Simulation summary

* monoclinic lead zirconate titanate 50/50 (Pm): PBEsol (remark: doubtful) directional harmonic mean hole mass ⟨1/mh*⟩⁻¹ 4.015 m0
* Pb3MgSnTe5 (R3m): PBEsol ρ_calc 7.408 g/cc, ⟨dNN⟩ 3.126 Å, length of lattice vector a 4.460 Å, unit cell dimension c 54.74 Å, ⟨dNN⟩ (Mg site, 6-fold coordination) 3.014 Å
* tetragonal Rh3Cu (P4/mmm): r2SCAN formation energy from the elements 0.0 eV atom⁻¹
* monoclinic sulfuryl azide fluoride (Cc), pressure: 1 GPa: r2SCAN+D3(BJ) theoretical smallest direct gap 4.942 eV
* trigonal ScLaAl2Si2 (P-3m1): PBEsol (remark: without LO-TO splitting) maximum zone-center phonon frequency (no LO-TO splitting) 443 cm^-1
* 1T-PdSe2 (P-3m1), +2% uniaxial strain along [0001]: OFR2 cell volume per atom 20 Å³/atom; vs experimental value: unstrained PdSe2 (Pbca): volume 21.20 Å³/atom (diffraction)
* InPb (P4/mmm): SevenNet-0 (machine-learned potential) cell volume per atom 30 Å³/atom
* rhombohedral TiP2S6 (R3): rVV10 single-crystal elastic constant C33 33.39 GPa, single-crystal elastic constant C44 7.07 GPa, VRH Poisson's ratio 0.238
* tetragonal Ba4Ge3O10 (I4/mmm), ε_[110] = -0.75%, uniaxial: HSE06 mean lateral strain ε_lat 0.160 %
* monoclinic Sc2SnGeO7 (Cm): PBEsol (remark: doubtful: the cell and its end members may not have kept one structure) mixing enthalpy with respect to C2/m Sc2Ge2O7 and C2/m Sc2Sn2O7 -2.587 meV atom⁻¹
* monoclinic Y2AlInO6 (Cm), biaxial ε∥ = -1%, (100) plane: HSE06 lowest Γ-point phonon frequency excluding acoustic modes (imaginary reported as negative) 89.04 cm^-1
* cubic Pt6Ag2B (Fm-3m): LDA (VWN) (remark: doubtful) density of states within about 0.2 eV of the Fermi energy 0.869 states/eV per atom
* cubic NbNiCo4 (F-43m), lattice fixed to that of NbIrCo4: PBEsol density of states within about 0.2 eV of the Fermi energy 1.750 states/eV per atom, spin polarization near the Fermi level -67.55 %, largest atomic spin magnetic moment 1.150 Bohr magnetons
* orthorhombic ScInAuAl (Pmmm): revTPSS (remark: doubtful) Fermi-surface average of vF 6.789 10⁵ m/s
* tetragonal Ta3W5 (I-4m2): BEEF-vdW formation energy from the elements -0.1 eV atom⁻¹
* monoclinic Cr4AlInB4 (C2/m): SevenNet-l3i5 (machine-learned potential) Hill-averaged shear modulus GH 86.45 GPa, aggregate Young's modulus Y (VRH) 225.2 GPa, maximum zone-centre phonon frequency ω_max of the modelled cell 966.3 cm^-1, mixing enthalpy with respect to Cmmm Cr2AlB2 and Cmmm Cr2InB2 34.41 meV atom⁻¹, VRH Poisson's ratio 0.302, aggregate compressional wave velocity VP 6.957 km s⁻¹